With r2SCAN, we obtain for InSb [P6_3/mmc] a cell volume per atom of 28.5 Å^3/atom. Experiment gives InSb (F-43m) a volume of 34.12 Å³/atom (diffraction).

With PBE, we obtain for Ge2O6Ti [C2] a cell volume per atom of 16.1 Å^3/atom.

Calculations on BIn3Zr5 [P6_3/mcm] with PBEsol yield a cell volume per atom of 20.0 Å^3/atom.

Calculations on Cl8Fe3 [P3_121] with r²SCAN+U+rVV10 yield a cell volume per atom of 22.7 Å^3/atom.